First-principles data

Calculations on hexagonal TiMo3N4 in P6_3/mmc, #194 with r²SCAN yield a calculated band gap of 0.0 eV.
Calculations on rhombohedral GaAlO3 in R32, #155 with HSE06@PBE yield a calculated band gap of 5.8 eV. Measurements on GaAlO3 (alloy, R-3c) find a band gap of 6.45 eV (film, XPS energy-loss onset).
With HSE06@PBE, we obtain for a sheet of 4H-CdI2 in P63mc (1 layer) a calculated band gap of 3.3 eV. When bulk CdI2 (P63mc) is measured, the band gap is 3.47 eV (an indirect gap, at an unstated temperature, from the absorption edge).
With HSE06, we obtain for the (11-20) face of PbSb2O6-type calcium metaantimonate in P-31m, #162 (8.0 Å film) a calculated band gap of 3.4 eV. In the lab, bulk CaSb2O6 (layered structure, P-31m) shows a band gap of 3.6 eV.